Simulation summary

Task: estimate the r2SCAN+rVV10 result for As1 Bi3 Te2 (No. 15).
Answer: incompressibility 50 GPa

Task: estimate the r²SCAN result for Mg3Rh2Ga3 (Cmcm).
Answer: imaginary part of the dielectric constant due to interband transitions at 3 eV 15 and imaginary part of the dielectric constant due to interband transitions at 5 eV 6.5

Q: What does r²SCAN give for Ge1 Yb2 (No. 62)?
A: The maximum ρλ over the transport axes is 130 ×10⁻¹⁶ Ω m².

Q: What does r²SCAN give for Al2 Co15 Pr2 (No. 166)?
A: The ħω_p is 3.22 eV, the r.m.s. Fermi speed is 2.81 ×10⁵ m/s, the ρ_0 × λ is 17.9 ×10⁻¹⁶ Ω m², the smallest principal plasma frequency is 3.11 eV, the ω_p,max is 3.43 eV and the resistivity scaling figure of merit ρλ for the best axis is 17.9 ×10⁻¹⁶ Ω m².

Measurements on CsGa(SeO3)2 (C2/m) find a volume of 16.47 Å³/atom (173 K, diffraction).
Task: estimate the r²SCAN result for CsGa(SeO3)2 (C2/m).
Answer: V/N 17 Å³ per atom

Q: What does r²SCAN give for Sc5Ru4Au (P4/mmm)?
A: The imaginary part of the dielectric constant due to interband transitions at 3 eV is 14 and the imaginary part of the dielectric constant due to interband transitions at 5 eV is 12.

Q: What does r²SCAN give for Ba2Pt7Ga12 (P-6)?
A: The ħω_p is 3.56 eV, the r.m.s. Fermi speed is 5.29 ×10⁵ m/s, the ρ_0 × λ is 22.0 ×10⁻¹⁶ Ω m², the smallest principal plasma frequency is 2.17 eV, the ω_p,max is 5.35 eV and the resistivity scaling figure of merit ρλ for the best axis is 10.7 ×10⁻¹⁶ Ω m².

Task: estimate the r²SCAN result for Ce2PaO6 (Immm).
Answer: Ce 5d partial density of states at the Fermi level per eV per Ce atom 0.019, Ce 4f partial density of states at the Fermi level per eV per Ce atom 2.22, Pa 6d partial density of states at the Fermi level per eV per Pa atom 0.012, Pa 5f partial density of states at the Fermi level per eV per Pa atom 0.084 and O 2p partial density of states at the Fermi level per eV per O atom 0.019